DFT results

BaBrI (space group F-43m); GGA-PBEsol; cell parameter a 7.928 Å; ρ_calc 4.587 g cm⁻³; average nearest-neighbor distance 3.433 Å; minimum first-shell distance around I 3.433 Å; distance from iodine to the furthest atom in its first coordination sphere 3.433 Å [experimental value: BaBrI (Pnma): density = 5.2 g/cm³ (single crystal, Eu-doped)]
La₂SSe₂ (space group P6̄m2); GGA-PBE; volume 35.1 Å^3/atom
BaFe₂PbO₆ (space group P4/mmm), under biaxial strain of -1.6% in the (001) plane; MACE-MPA-0 (machine-learned potential); volume 12.6 Å^3/atom
MgZnO₂ (space group Pmn2₁); r2SCAN+rVV10; theoretical band gap 2.21 eV [experimental value: Mg0.5Zn0.5O (alloy): band gap = 4.5 eV (film)]
ScInBN₃ (space group C2/m); DFT-LDA; average distance from the B site to its 6 nearest neighbors 2.144 Å
Lu3ZrP4 (space group Pm-3m); GGA-PBE (remark: doubtful); D(E) averaged from about 0.2 eV below to about 0.2 eV above E_F 0.192 states/eV per atom
Ho₂Mn₉B₄C₂ (space group P6/mmm); GGA-PBE; volume 11.8 Å^3/atom
WMo₂ (space group P3̄m1), under biaxial strain of +1% in the (0001) plane; GGA-PBEsol (remark: without LO-TO splitting); highest-frequency Γ mode without LO–TO splitting 233 cm^-1
PtAg (space group P6̄m2), uniaxial [0001] strain of +1.5%; PET-OMat-S (machine-learned potential); volume 16.6 Å^3/atom
Cu₂InGaO₄ (space group P3̄m1); AM05+U; Voigt–Reuss–Hill shear modulus 41.08 GPa; Young's modulus E in the Hill approximation 112.2 GPa; elastic tensor component C11 183.9 GPa; elastic tensor component C12 83.83 GPa; elastic tensor component C13 101.6 GPa
Cd3PSb (space group Cmme); PET-OMat-S (machine-learned potential); ΔE_f 0.09 eV atom⁻¹
ZrTaGe₂ (space group Pmmm); PET-MAD-S 1.6 (machine-learned potential); ΔE_f -0.30 eV atom⁻¹
NbW₄MoC₆ (space group P6̄m2), under biaxial strain of -1% in the (0001) plane; GGA-PBEsol; D(E) averaged from about 0.4 eV below to about 0.4 eV above E_F 0.259 states/eV per atom; E_strain 5.779 meV atom⁻¹; average in-plane stress (σ_xx + σ_yy)/2 (tensile > 0) -8.779 GPa
rutile GeO₂ (space group P4₂/mnm), uniaxial [100] strain of +0.8%; WC (remark: without LO-TO splitting); highest-frequency Γ mode without LO–TO splitting 807 cm^-1 [experimental value: unstrained GeO2 (rutile-type, P42/mnm): highest zone-centre phonon = 873 cm⁻¹ (300 K, micro-Raman spectroscopy)]
MnS (space group R3̄m), uniaxial [0001] strain of +1.6%; r²SCAN; largest local spin magnetic moment μ_spin 4.350 μ_B; E_strain 1.573 meV atom⁻¹; axial stress under uniaxial loading (tensile positive) 1.841 GPa [experimental value: unstrained MnS (α, Fm-3m): ordered moment = 5 μB (for Mn, 4.2 K)]
MgZn7O8 (space group Pm), -1.6% uniaxial strain along [010]; GGA-PBE; theoretical E_g (direct) 0.948 eV
SnBiSbTe₄, sheet, uniaxial ΔL/L_0 = +3% along the in-plane direction orthogonal to a shortest lattice vector; HSE06@PBE; electron affinity (EA) 4.43 eV
Al₂ZrO₅ (space group Cmcm), under biaxial strain of +2% in the (001) plane; HSE03; theoretical band gap 6.11 eV
In4Sb3P (space group P-43m); GGA-PBEsol; volume 32.1 Å^3/atom
CdHgSSe (space group P3m1), uniaxially strained by +1.5% along [112̄0], zero transverse strain; r2SCAN+D3(BJ) (remark: doubtful: the gap is so narrow that the bands may be crossed or inverted); theoretical band gap 0.13 eV
Pb₂SnTiO₆ (space group Pmm2); GGA-PBE; volume 14.9 Å^3/atom
half-Heusler NbFeSb; GGA-PBE (remark: without LO-TO splitting); highest-frequency Γ mode without LO–TO splitting 262 cm^-1
cubic InN, uniaxial [111] strain of -1%; GFN1-xTB (tight binding); volume 17.3 Å^3/atom [experimental value: unstrained InN (P63mc): volume = 15.39 Å³/atom (diffraction)]
SrAgAs (space group P6₃/mmc), uniaxial [11̄00] strain of -1.2%; DFT-LDA (remark: without LO-TO splitting); highest-frequency Γ mode without LO–TO splitting 197 cm^-1
Ge₃SiO₈ (space group R3̄); HSE; theoretical band gap 3.56 eV
NiMn₃Te₄ (space group C2/m); r²SCAN; total DOS at the Fermi energy 0.239 states/eV per atom; DOS spin polarization near E_F 68.25 %; largest local spin magnetic moment μ_spin 4.184 μ_B
wurtzite GaP, under biaxial strain of -2% in the (101̄0) plane; GW (G₀W₀@PBEsol); theoretical E_g (direct) 1.918 eV [experimental value: GaP (P63mc): band gap = 2.19 eV (nanostructure, film, 10 K, photoluminescence excitation)]
TlZnVO₄ (space group P2₁); r²SCAN; largest local spin magnetic moment μ_spin 0.000 μ_B
SnO₂ (space group C222₁); HSE06@PBE; theoretical band gap 3.70 eV [experimental value: SnO2 (tetragonal): band gap = 3.6 eV (bulk value)]
Ta2VN3 (space group P-6m2); PET-OMat-S (machine-learned potential); ΔE_f -0.98 eV atom⁻¹
TiSnO₄ (space group P4̄m2); GGA-PBE; ρ_calc 5.796 g cm⁻³; average nearest-neighbor distance 1.973 Å; cell parameter a 3.487 Å; lattice parameter c 5.433 Å; average distance from the Ti site to its 4 nearest neighbors 1.936 Å
InGaSb₂ (space group P3m1); PBEsol+D3(BJ); ΔE_f -0.01 eV atom⁻¹